Simulation summary

Compound, Space group, System, Theory, Remark, Result, experiment
InS (indium monosulfide), "P63/mmc, #194", -, GW (G0W0 from PBE), -, calculated minimum vertical band gap 1.481 eV, "InS (β, orthorhombic): smallest direct gap = 2.58 eV"
AlSbP2I2, "P2/m, #10", -, DFT-PBEsol, -, mass density 4.951 g/cm^3; mean nearest-neighbour (NN) spacing 2.591 Å; length of lattice vector a 4.450 Å; lattice parameter b 3.943 Å; unit-cell parameter c 8.910 Å; angle between the a and c axes of the conventional cell 94.74 deg, -
ThTi2O6 (thorium titanate), "C2/m, #12", -, SevenNet-l3i5 (machine-learned potential), -, lowest zone-centre optic mode frequency (negative when imaginary) 99.32 1/cm, -
ScYOsMg, F-43m, -, DFT-PBEsol, -, mass density 7.352 g/cm^3; mean nearest-neighbour (NN) spacing 2.946 Å; length of lattice vector a 6.802 Å; mean Sc-site bond distance (CN = 8) 2.946 Å, -
ordered In0.5GaAl0.5O3, "R3, #146", -3% uniaxial deformation along [11-20], MACE-MPA-0+D3(BJ) (machine-learned potential), -, strain energy 7.588 meV/atom; uniaxial stress (tension positive) -7.836 GPa, -
Mg4Zn3O7, "Imm2, #44", ε_biax = +2% in the (010) plane, DFT-PBE, -, length of lattice vector a 3.096 Å; lattice parameter b 4.210 Å; unit-cell parameter c 21.65 Å; mass density 4.771 g/cm^3; mean nearest-neighbour (NN) spacing 2.105 Å; distance from oxygen to the closest atom in its first coordination shell 2.105 Å, -
NaAsF6, Fm-3m, -, DFT-PBE, -, average volume per atom 17.3 Å3/atom, -
Co2PtNi, P4/mmm, -, SevenNet-l3i5 (machine-learned potential), -, VRH shear modulus G 95.91 GPa; isotropic Young's modulus in the Voigt–Reuss–Hill (VRH) scheme 252.1 GPa; elastic modulus C11 292.3 GPa; elastic modulus C12 197.9 GPa; elastic modulus C13 176.1 GPa; elastic modulus C33 353.1 GPa, -
K4AsI, I4/mmm, -, DFT-PBE, -, calculated energy gap 0.00 eV, -
Ba3Hf2Te7, "I4/mmm, #139", -, r2SCAN+D3(BJ)-ATM, -, average volume per atom 36.8 Å3/atom, -
LiTiO2, R3m, -, CHGNet 0.3.0 (machine-learned potential), -, average volume per atom 9.5 Å3/atom, -
corundum vanadium(III) oxide, -, "under uniaxial strain of +2.4% in the [0001] direction, other dimensions fixed", MACE-MPA-0 (machine-learned potential), doubtful: it relaxed to a cell whose proportions differ from the given one's by over 8%, strain energy 4.980 meV/atom; uniaxial stress (tension positive) 6.324 GPa, -
CdMn3S4, "P-3m1, #164", P = 1.5 GPa, DFT-PBE, -, length of lattice vector a 3.637 Å; unit-cell parameter c 12.17 Å; mass density 4.830 g/cm^3; mean nearest-neighbour (NN) spacing 2.574 Å; mean S-site bond distance (CN = 6) 2.594 Å, -
Ta2NbC3, "P-3m1, #164", P = 1.5 GPa, DFT-PBE, -, density of states at the Fermi energy 0.286 states/eV per atom, -
B2 nitinol, "Pm-3m, #221", -, DFT-PBE, -, average DOS within approximately ±0.2 eV of the Fermi level 1.407 states/eV per atom; ⟨vF⟩ 3.359 10⁵ m/s, -
TiCl4, P2/c, on the lattice of HfCl4, rev-vdW-DF2, -, calculated energy gap 2.30 eV, -
Sn2CO2, -, "ultrathin sheet, in-plane εxx = εyy = +1.5%", HSE06@PBE, -, EA 5.81 eV, -
AlInNSb, "Pmm2, #25", -, DFT-PBEsol, -, average DOS within approximately ±0.2 eV of the Fermi level 0.289 states/eV per atom; ⟨vF⟩ 7.605 10⁵ m/s, -
fcc calcium, "Fm-3m, #225", -, DFT-PBE, -, average DOS within approximately ±0.2 eV of the Fermi level 1.309 states/eV per atom; ⟨vF⟩ 3.905 10⁵ m/s; orientationally averaged unscreened plasma frequency 4.284 eV; orientationally averaged ρλ figure of merit 12.14 10⁻¹⁶ Ω m², -
SrZrO3 (SZO), "Amm2, #38", -, PW91, doubtful: it includes the strain energy of another functional's geometry, enthalpy of formation -3.37 eV per atom, "SrZrO3 (orthorhombic perovskite, Pnma): formation enthalpy = -1768 kJ/mol (powder, 298.15 K, emf third-law analysis combined with binary oxide data)"
CdI2-type tin diselenide, -, +1.5% uniaxial deformation along [11-20], GW (G0W0 from PBE), -, calculated energy gap 0.64 eV, unstrained SnSe2 (P-3m1): band gap = 1.23 eV (piezoreflectance and absorption)
Sc2Ge2Te5, "P-3m1, #164", ε_biax = +1.5% in the (0001) plane, rev-vdW-DF2, -, calculated minimum vertical band gap 0.729 eV, -
In2AlP2As, "P3m1, #156", cell parameters taken from Ga2AlP2As, DFT-PBE, -, effective mass of electrons 0.35 m0, -
MnFe2Pd4Pt5, Pmm2, +2% uniaxial strain along [010], DFT-r2SCAN, -, calculated energy gap 0.00 eV, -